Simulation summary

| Compound | Symmetry | Case | expt. | Method | Remark | Result |
|---|---|---|---|---|---|---|
| Au3Cu2Zn3 | P-62m | gold-site gallium (GaAu), 1 out of 9 | - | PET-OMat-S (machine-learned potential) | - | substitution energy 0.31 eV |
| YBiV2O8 | I-4m2 | - | Bi0.5Y0.5VO4 (alloy, I41/amd): band gap 2.7 eV (diffuse reflectance onset) | HSE06 | - | calculated widest gap near the Fermi level 4.177 eV; calculated gap between filled and empty levels 4.177 eV |
| ScRhNiZn | F-43m | Pd substituting for Ni, 1 in 8 | - | r2SCAN | - | lattice constant a 6.108 Å; mean distance from the doped site to its 8 nearest neighbours 2.686 Å; change in volume per atom 0.952 % |
| Y2Au2Hg3 | C2/m | - | - | PBEsol | - | volume 22.0 Å³/atom |
| SrTiO3 | R-3 | (11-20) slab, 5.4-Å-thick slab | SrTiO3 (cubic perovskite, Pm-3m): ionisation energy 7.5 eV ((001) face, photoelectron spectroscopy) | PBEsol | - | ionization energy 5.86 eV |
| Mg14InSn | P4/mmm | neutral vacancy on the magnesium sublattice (VMg) (site 1 of 5), supercell of 32 atoms | - | HSE06 | doubtful | density of states within about 0.4 eV of the Fermi level 0.335 states/eV per atom |
| Ca2Pt4Zn3Ga | P-4m2 | neutral vacancy on the platinum sublattice (VPt) (site 1 of 3), 30-site supercell, all Δμ = 0 relative to the elemental phases | - | PET-OMAD-S (machine-learned potential) | - | defect formation energy 1.55 eV |
| Ge2Si7C | Imm2 | - | - | PET-MAD-S 1.6+D3(BJ) (machine-learned potential) | - | bulk modulus 99 GPa |